Hf1 S3 Se3 Sn2 [R3] | HISS | calculated minimum vertical band gap: 1.872 eV
MgZnO2 [P-4m2], -1% uniaxial strain along [001] | WC | calculated minimum vertical band gap: 1.923 eV; vs experiment: MgZnO2 (alloy, P63mc): band gap 4.5 eV (film)